DFT results

With r2SCAN, we obtain for Mo4N3 (Imm2) a volume of 10.9 Å3/atom.

Calculations on a (010)-oriented surface of Fe5Sn (Cmmm, #65) with r2SCAN yield a workfunction of 4.55 eV.

Calculations on Gd(SH)S (P21/m) with r²SCAN+rVV10 yield a theoretical density of 4.76 g cm⁻³, a ΔE vs. competing phases of 6 meV per atom and an atomization energy per atom of 4.75 eV/atom.

With r2SCAN, we obtain for VMo2O6 (P42/mnm) an elongation of the Wulff polyhedron of 1.27, a Wulff shape flatness of 1, an average surface energy of the equilibrium crystal shape of 1.06 J m-2, a formation energy at a particle size of 5 nm of -2.171 eV/atom and an area fraction of {001} facets in the Wulff shape of 0.0 %.

Calculations on Ba2CuIrO6 (I4/m, #87) with r2SCAN yield an E_f of -1.79 eV/atom.

With HSE06+D3, we obtain for Na2TiBr6 (R-3, #148) a calculated electronic band gap of 2.63 eV.

Calculations on Na2UGeO6 (P4_2/m, #84) with r²SCAN+rVV10 yield a theoretical density of 5.46 g cm⁻³, a ΔE vs. competing phases of -8 meV per atom and an atomization energy per atom of 5.50 eV/atom.

Calculations on Pt3Cu (Cmmm, #65) with r2SCAN yield an elastic shear modulus of 87 GPa and a Young's modulus (Y) of 234 GPa.

With the study of a defect in HSE06 (with r²SCAN+rVV10's lattice and size correction), we obtain for As on Se's site in Mg3CdSe4 (P-43m) a HSE06 donor charge transition level below the conduction band minimum of 2.20 eV, an E_A − E_VBM of the defect (HSE06) of 1.34 eV and a deepest defect energy level above the VBM or below the CBM, whichever is closer (DFT-HSE06) of 1.34 eV.

Calculations on the neutral Sr vacancy in BaSrAg3 (Cmcm, #63) (Sr-rich growth conditions) with r2SCAN yield a defect formation energy of 1.95 eV.

Calculations on a dilute S solute in TiNb3C4 (Cmmm) with r2SCAN yield a C-site substitutional solution enthalpy of S of 0.24 eV, an enthalpy of solution of S substituting for C at the solubility limit of 1.77 eV and a relaxation volume of S on the C site of 10.0 Å^3.

With r²SCAN+rVV10, we obtain for Tl3(CO3)F (P63/m) a magnetization M of 0.00 Bohr magnetons per atom.

With r2SCAN, we obtain for Hf2TiN (R-3m, #166) an E_f of -0.93 eV/atom.

Calculations on 1T-NbTe2 (P-3m1) with r²SCAN+D4 yield a volume of 27.6 Å3/atom. In experiments on NbTe2 (C2/m), the volume is 26.20 Å³/atom (diffraction).

Calculations on La2ScGaO6 (P2_1/c, #14) with r2SCAN yield an E_f of -3.40 eV/atom.

Calculations on a (210)-oriented surface of calcium peroxide (Pa-3, #205) with r2SCAN yield a surface energy γ of 0.88 J m-2.

With r²SCAN+rVV10, we obtain for the (10-12) surface of AgScSe2 (P-3m1) a surface energy γ of 0.54 J m-2.

With r²SCAN+rVV10, we obtain for La12MgNi6 (Im-3) an elastic shear modulus of 15 GPa and a Young's modulus (Y) of 39 GPa.

Calculations on a (001)-oriented surface of Tl2SnSb (P4mm, #99) (alt. termination) with r2SCAN yield a surface energy γ of 0.25 J m-2.

Calculations on La2MgSi2 (P4/mbm, #127) (temperature: 1200) with PET-MAD yield a thermal expansion anisotropy (α_max − α_min along the cell axes) from 300 K to 1200 K in MD with a universal potential of 12.6 ×10⁻⁶ K⁻¹.

With a hydrogen-like model (on r²SCAN's band mass), we obtain for Na at an interstitial site in PdGe64 (R-3m, #166) (remark: a hydrogen-like estimate) a donor ionization energy of 0.00 eV and a trap depth of the deepest defect level, relative to the nearest band edge of 0.00 eV.

Calculations on Y2B3C2 (Cmmm, #65) with r2SCAN yield a magnetization M of 0.00 Bohr magnetons per atom.

With r2SCAN, we obtain for LaCCl (C2/m) a bulk elastic modulus of 21 GPa.

Calculations on a (10-1)-oriented surface of PbTi7O16 (P1, #1) with r2SCAN yield a surface energy γ of 1.01 J m-2.